formula, symmetry, theory, result, measured
Ba₅(BO₃)₃F, No. 62, vdW-DF-cx, E_f -3.02 eV/atom, -
aluminate sodalite Ca₄Al₆WO₁₆, No. 217, AM05, unit-cell parameter a 9.393 angstrom, a = 9.29 Å (diffraction)